- SnSe (Ama2): r²SCAN hole effective mass in the heaviest direction 1.62 m0, separation ΔE between the top valence band and the next lower band at the hole band edge 1.26 eV, minimum energy separation to the next conduction band for states near the CBM 2.25 eV, smallest energy separation to the next band among states near the valence band maximum 0.69 eV, larger of the average electron and hole effective masses 0.30 m0 [experimental value: SnSe (orthorhombic Pnma (layered, black-phosphorus-like)): hole mass = 0.2 m_e (Shubnikov-de Haas oscillations)]
- α-NaFeO2-type SrHfN2: r²SCAN hole effective mass in the heaviest direction 1.10 m0, separation ΔE between the top valence band and the next lower band at the hole band edge 0.00 eV, minimum energy separation to the next conduction band for states near the CBM 4.58 eV, smallest energy separation to the next band among states near the valence band maximum 0.00 eV, energy separation between the CBM and the opposite-spin conduction band edge 0.00 eV, abs(E_v↑ − E_v↓) 0.00 eV
- NaLiBa2Bi2 (P-6m2): r2SCAN+rVV10 hole effective mass in the heaviest direction 0.51 m0, separation ΔE between the top valence band and the next lower band at the hole band edge 0.31 eV, minimum energy separation to the next conduction band for states near the CBM 0.88 eV, smallest energy separation to the next band among states near the valence band maximum 0.22 eV, larger of the average electron and hole effective masses 0.34 m0, electron–hole directional contrast 11.9
- CaPbSb2Br4 (P2_1/m): r2SCAN+rVV10 (remark: or more) hole effective mass in the heaviest direction 50 m0
- Li4Ba3Si2N6 (C2/m): r²SCAN hole effective mass in the heaviest direction 5.08 m0, separation ΔE between the top valence band and the next lower band at the hole band edge 0.60 eV, minimum energy separation to the next conduction band for states near the CBM 0.71 eV, smallest energy separation to the next band among states near the valence band maximum 0.01 eV, energy separation between the CBM and the opposite-spin conduction band edge 0.00 eV, abs(E_v↑ − E_v↓) 0.00 eV
- I-gold(I) bromide (I4_1/amd): r2SCAN+D4 hole effective mass in the heaviest direction 2.69 m0, hole DOS mass 1.20 m0, separation ΔE between the top valence band and the next lower band at the hole band edge 0.56 eV, smallest energy separation to the next band among states near the valence band maximum 0.47 eV
- Rb3Sb2Br9 (P-3m1): r2SCAN+rVV10 hole effective mass in the heaviest direction 2.08 m0, separation ΔE between the top valence band and the next lower band at the hole band edge 1.52 eV, minimum energy separation to the next conduction band for states near the CBM 0.26 eV, smallest energy separation to the next band among states near the valence band maximum 1.30 eV
- NaHf2N3 (Cmcm): r²SCAN (remark: or more) hole effective mass in the heaviest direction 50 m0
- NaNbN2 (R-3m): r2SCAN+rVV10 hole effective mass in the heaviest direction 13.59 m0, separation ΔE between the top valence band and the next lower band at the hole band edge 0.00 eV, minimum energy separation to the next conduction band for states near the CBM 2.21 eV, smallest energy separation to the next band among states near the valence band maximum 0.00 eV
- CaBeAsI (P-3m1): r²SCAN hole effective mass in the heaviest direction 21.91 m0, separation ΔE between the top valence band and the next lower band at the hole band edge 0.00 eV, minimum energy separation to the next conduction band for states near the CBM 0.47 eV, smallest energy separation to the next band among states near the valence band maximum 0.00 eV, mean intralayer effective mass of holes with the r²SCAN functional 0.47 m0
- Rb2Al2Sb2O7 (P-3m1): r²SCAN hole effective mass in the heaviest direction 7.67 m0, separation ΔE between the top valence band and the next lower band at the hole band edge 0.39 eV, minimum energy separation to the next conduction band for states near the CBM 1.28 eV, smallest energy separation to the next band among states near the valence band maximum 0.06 eV
- Tl3OBr (Pmma): r2SCAN+rVV10 hole effective mass in the heaviest direction 0.58 m0, separation ΔE between the top valence band and the next lower band at the hole band edge 1.28 eV, minimum energy separation to the next conduction band for states near the CBM 0.86 eV, smallest energy separation to the next band among states near the valence band maximum 1.06 eV, energy separation between the CBM and the opposite-spin conduction band edge 0.00 eV, abs(E_v↑ − E_v↓) 0.00 eV